First-principles data

Na3In2CoO6 (space group C2/m), (010)-oriented surface, 9.4-Å-thick slab
functional: HSE06
ionization energy: 5.6 eV

4H-germanium, (0001)-oriented surface, film thickness: 13.4 Å, termination: H
functional: RPBE
remark: doubtful: it includes the strain energy of another functional's geometry
γ (relative to bulk and molecular H2): 0.230 J/m2

GaAlAs2 (space group Cm), (010) surface, 4.0 Å film
functional: PBE
ionization energy: 5.3 eV

LiMg4B3N6 (space group Im-3m)
functional: PBEsol
bulk modulus B: 108 GPa

Zn2SeO (space group P-4m2)
functional: AM05
volume per atom: 16 Å^3/atom

ordered Sc0.5In0.5N (space group R-3m)
functional: PBE
lattice parameter along the a axis: 3.286 Å
c-axis length: 15.77 Å

ilmenite-type zinc metagermanate, (11-20)-oriented surface, 5.0-Å-thick slab
functional: HSE06@PBE
calculated minimum direct energy gap: 3.768 eV

wurtzite magnesia, neutral vacant O site, 36 atoms per supercell
functional: PBEsol
average displacement of first-nearest-neighbor atoms away from the defect site: 0.006 Å
maximum atomic displacement in the host lattice: 0.052 Å

α-stannous oxide, neutral vacant O site, 32-atom supercell at -0.75% (001) epitaxial strain
functional: PBE+D3(BJ)
mean density of states in a window of roughly ±0.4 eV centred on E_F: 0.059 states/eV per atom

InGaAl4N6 (space group Cm), neutral Ga self-interstitial, 24 atoms per supercell
functional: PBE0+D3(BJ)-ATM
calculated energy gap between occupied and unoccupied states: 1.728 eV
net spin magnetic moment per cell: 1 μ_B
largest local magnetic moment (spin contribution): 0.150 μ_B

baddeleyite-type NbNO (space group P21/c), (001) surface, 7.7 Å film
functional: LDA
ionization energy: 6.8 eV

TaVO4 (space group Cmmm), Cl dopant on an O site (next to 1 Ta and 2 V), 12.5% Cl-doped
functional: PBEsol
remark: doubtful: the cells may differ in a second way, such as a distortion that only some of them made, so their differences needn't come from the stated change
lattice parameter along the a axis: 7.135 Å
b lattice parameter: 6.515 Å
c-axis length: 2.994 Å
average of the 3 shortest interatomic distances from the doping site: 2.443 Å
per-atom volume change ΔV/V_0: 6.739 %

Ti2Pt2GeSi (space group R3m)
functional: PET-OMat-S (machine-learned potential)
volume per atom: 17 Å^3/atom

ordered Hf0.5Zr0.5Cl4 (space group P2)
functional: PBE+D3(BJ)
Voigt–Reuss–Hill shear modulus: 6.48 GPa
modulus of elasticity (Hill average): 16.38 GPa
highest zone-center phonon frequency of the computed cell: 392.5 cm^-1
alloy formation enthalpy from the P2/c parent compounds HfCl4 and ZrCl4: -0.109 meV per atom
Poisson's ratio (Hill): 0.264

AlIn2Ga3N6 (space group Cm)
functional: PBE
average distance from In to its 4 nearest neighbors: 2.146 Å
average distance from Ga to its 4 nearest neighbors: 1.994 Å

Mo6CoIr (space group Pm-3)
functional: PBE
net spin moment: 0.2 Bohr magnetons per atom

LiScNCl (space group R3m)
functional: PBEsol
bulk modulus B: 72 GPa

WMoS2Se2 (space group P3m1)
functional: PBE0@PBE
calculated maximum bandgap in the neighbourhood of the Fermi energy: 1.364 eV
calculated energy gap between occupied and unoccupied states: 1.364 eV
lab value: WMoS2Se2 (alloy, P63/mmc): optical gap 1.74 eV (nanostructure, UV-Vis absorbance)

AgAlS2 (space group P3m1), (11-20) surface, 12.2 Å film
functional: r2SCAN
E_vac − E_CBM: 4.1 eV

CoCu (space group P-6m2), (11-20)-oriented surface, 7.4-Å-thick slab
functional: r2SCAN
remark: doubtful: it includes the strain energy of another functional's geometry
surface energy: 2.2 J/m2

α-tungstic oxide (space group P4/ncc), N dopant on an O site (next to 1 W), 8.33% N-doped
functional: r2SCAN
remark: doubtful
c-axis length: 7.918 Å
avg. dopant–NN distance: 1.808 Å

Al4AsP3 (space group P-43m)
functional: GFN1-xTB (tight binding)
volume per atom: 21 Å^3/atom

Ta4Nb2O15 (space group Cm)
functional: r2SCAN
hole effective mass m_h* harmonically averaged over directions: 2.013 m_e
alloy formation enthalpy from the Cm parent compounds Ta2O5 and Nb2O5: 2.784 meV per atom

Si2CGe (space group R3m), B dopant on a Si site (3-fold site), 1 out of 14
functional: PBE
remark: doubtful
ΔE_sub: 1.0 eV